{"compound": "rhombohedral CHf2", "space_group": "#166", "method": "MACE-MPA-0 (machine-learned potential)", "formation enthalpy [eV per atom]": -0.71}
{"compound": "monoclinic BiCuMnSe3", "space_group": "#11", "method": "MACE-MPA-0 (machine-learned potential)", "remark": "not the ground state", "formation enthalpy [eV per atom]": -0.29}
{"compound": "MnAu8Cu2", "space_group": "C2/m", "method": "DFT (PBEsol)", "formation enthalpy [eV per atom]": -0.03}
{"compound": "Zr2Sn", "space_group": "Pnma", "method": "DFT (PBEsol)", "formation enthalpy [eV per atom]": -0.56}
{"compound": "cubic InMgNiRh", "space_group": "#216", "method": "DFT (PBEsol)", "formation enthalpy [eV per atom]": -0.35}
{"compound": "monoclinic HfPd4Si4W3", "space_group": "#6", "method": "r2SCAN meta-GGA", "formation enthalpy [eV per atom]": -0.39}
{"compound": "monoclinic Co5CuNi5", "space_group": "#8", "method": "HSE06 hybrid DFT", "remark": "doubtful: it includes the strain energy of another functional's geometry", "formation enthalpy [eV per atom]": -0.04}
{"compound": "monoclinic AuBa4Sr", "space_group": "#11", "method": "r2SCAN+D3(BJ)-ATM", "formation enthalpy [eV per atom]": -0.22}
{"compound": "tetragonal Cd2CsO8Ti2Tl3", "space_group": "#81", "method": "DFT-LDA", "remark": "doubtful: it includes the strain energy of another functional's geometry", "formation enthalpy [eV per atom]": -1.88}
{"compound": "calcium metagermanate wollastonite", "space_group": "#2", "expt.": "formation enthalpy = -1280 kJ/mol, or -2.66 eV/atom (298 K, thermochemical tables)", "method": "r2SCAN+rVV10", "remark": "doubtful: it includes the strain energy of another functional's geometry", "formation enthalpy [eV per atom]": -2.57}
{"compound": "Ba2SrAu3O6", "space_group": "C2/m", "method": "MACE-MPA-0 (machine-learned potential)", "formation enthalpy [eV per atom]": -1.53}
{"compound": "monoclinic MgPb6S7", "space_group": "#12", "method": "LAK", "remark": "doubtful: it includes the strain energy of another functional's geometry", "formation enthalpy [eV per atom]": -0.87}